First-principles data

formula; symmetry; system; theory; remark; result; observed
KTO (KTaO3); No. 65; -; HSE03; -; computed smallest direct gap 4.082 eV; KTaO3 (Pm-3m): smallest direct gap 4.15 eV (295 K, spectroscopic ellipsometry)
Ca3SnSe4; No. 123; (001) biaxial strain, ε = -2.4%; r2SCAN; -; computed smallest direct gap 0.364 eV; -
PtS6F2; No. 12; -; mBJ; -; computed smallest direct gap 2.618 eV; -
Al6As5Sb; P-4m2; -; GW (G₀W₀@HSE06); -; computed smallest direct gap 1.927 eV; -
IrTeI; No. 156; -; r²SCAN+D3(BJ); -; computed smallest direct gap 1.214 eV; -
HfPtSi; No. 216; -; HSE06; -; computed smallest direct gap 2.727 eV; -
tin(IV) selenide (SnSe2); No. 122; -1.5% uniaxial deformation along [110]; HSE06; -; "computed smallest direct gap 2.296 eV; E_strain 0.241 meV/atom; uniaxial stress (tension positive) -0.146 GPa"; unstrained SnSe2 (P-3m1): smallest direct gap 1.62 eV (optical measurement)
Rb2La2SSe3; No. 156; constrained to the Cs2La2SSe3 lattice; GW (G₀W₀@r²SCAN); -; computed smallest direct gap 4.015 eV; -
ordered GaP0.8Sb0.2; No. 160; P = 1.5 GPa; HISS+SOC; -; computed smallest direct gap 0.743 eV; -
SrAl2Te4; No. 97; -; HSE06; -; computed smallest direct gap 2.332 eV; -
TaIrSi; No. 216; -; evGW0@r²SCAN; -; computed smallest direct gap 2.131 eV; -
InAl3As4; P-43m; -; r2SCAN; -; computed smallest direct gap 1.881 eV; -
BaAg2S2; No. 139; -; MS1; -; computed smallest direct gap 1.479 eV; -
sulphur dioxide (SO2); No. 46; -; HSE06; -; computed smallest direct gap 4.837 eV; -
BaSO4; Cmcm; -; MN15; -; computed smallest direct gap 8.889 eV; -
Rb2BiIO6; Fm-3m; -; HSE06; doubtful: two programs disagree under PBEsol; computed smallest direct gap 3.068 eV; -
SrCaSc2P2O2; No. 6; -; PBEsol0+SOC; -; computed smallest direct gap 3.033 eV; -
CuPt-ordered In0.5Ga0.5P; -; (10-10) biaxial strain, ε = +3%; LDA; -; computed smallest direct gap 0.159 eV; unstrained In0.5Ga0.5P (CuPt-ordered, R3m): band gap 1.85 eV (298 K, ordered alloy, smallest gap observed)
aluminium sulfide (Al2S3); No. 148; -; r2SCAN; -; computed smallest direct gap 2.890 eV; Al2S3 (α, P61): band gap 4.1 eV (300 K)
magnesium hexafluorogermanate (MgGeF6); No. 225; constrained to the MgTiF6 lattice; HSE06; -; computed smallest direct gap 7.907 eV; -
RbMgAgTe2; No. 119; -; HSE06; -; computed smallest direct gap 2.366 eV; -
Na3Ag3Sb2; No. 166; +1% uniaxial deformation along [0001]; vdW-DF2; -; computed smallest direct gap 0.749 eV; -
InB4NAs4; No. 160; -; HSE06; -; computed smallest direct gap 1.002 eV; -
ordered Mg0.25Cd0.75O; No. 65; -; EV93; -; computed smallest direct gap 0.294 eV; -
HfSn3O8; P-4m2; -1% uniaxial strain along [001]; r²SCAN+rVV10; -; computed smallest direct gap 3.143 eV; -
InAl2NP2; I-4m2; +0.75% shear strain between [100] and [001]; LDA; -; computed smallest direct gap 0.189 eV; -
delafossite copper indium oxide; No. 166; under +2.4% shear between [11-20] and [1-100]; HISS; -; "computed smallest direct gap 3.677 eV; E_strain 1.524 meV/atom; shear stress 1.508 GPa"; -
MgHgZn2S4; I-42m; on the lattice of MgHgZn2Se4; HSE06; -; computed smallest direct gap 2.137 eV; -
3R-tungsten disulphide; -; +2.4% [1-100] uniaxial strain, lateral dimensions fixed; DD-RSH-CAM; -; computed smallest direct gap 2.176 eV; unstrained WS2 (3R, R3m): smallest direct gap 2.06 eV (77 K, A exciton transition energy, exciton binding not added)
gallium(II) sulfide (GaS); No. 166; -3% uniaxial deformation along [11-20]; HSE06+D3(BJ); -; computed smallest direct gap 2.896 eV; GaS (3-layer polytype, R-3m): band gap 2.55 eV (film, room-temperature photoluminescence)
ordered ZnS0.5Te0.5; No. 160; -; PBEsol; -; computed smallest direct gap 0.262 eV; -
ordered Ga0.5Al0.5N; No. 166; -; HSE06; -; computed smallest direct gap 4.334 eV; -